Calculated properties

TiSi2N4 [P-3m1] was studied in HSE06, where its calculated band gap equals 1.65 eV.
Within r²SCAN+rVV10, As4S3 [P21/m] is found to have a density of 3.53 g/cm³ and a cohesive energy of 3.19 eV/atom. When As4S3 (dimorphite I, Pnma) is measured, the density is 3.51 g/cm³.
Zr3Pb2C2 [R-3m] was studied in r²SCAN+rVV10, where its shear modulus equals 70 GPa and its Young's modulus equals 175 GPa.
Ba5Nb16O23F2 [I4/mmm] was studied in r2SCAN, where its mean surface energy of the equilibrium shape equals 0.57 J/m², its share of the equilibrium shape on its main form of face equals 70 %, its flatness of the equilibrium shape equals 4.74, its elongation of the equilibrium shape equals 1, its sphericity of the equilibrium shape equals 0.61 and its formation energy of a 5 nm particle equals -2.587 eV per atom.
MgMo2Si2 (211) [P4/mbm] was studied in r2SCAN, where its surface energy equals 2.12 J/m².
Within r²SCAN+U+rVV10, HfTaMoO6 [P-31c] is found to have a volume of 11.9 Å³ per atom.
Within r2SCAN, Ba5NiBi2 [Pbam] is found to have a shear modulus of 13 GPa and a Young's modulus of 32 GPa.
Within r²SCAN+rVV10, the (001) surface of Cs2Cd3S4 [Ibam] is found to have an ionization energy of 3.09 eV.
Within HSE06, Ba2Sr4C9 [C2/m] is found to have a calculated band gap of 1.27 eV.
MoO3 (100) [I-43m] was studied in r²SCAN+U, where its surface energy equals 0.39 J/m².
Within HSE06, cubic Zn3N2 is found to have a calculated least direct gap of 0.92 eV. In the lab, Zn3N2 (Ia-3) shows an optical gap of 1.25 eV (film, optical transmission).
Li14Pt5B10C10 [P3m1] was studied in r²SCAN+D4, where its largest atomic moment equals 0.11 μB, its magnetisation equals 0.01 T and its size of the spin polarisation at Fermi level equals 4 %.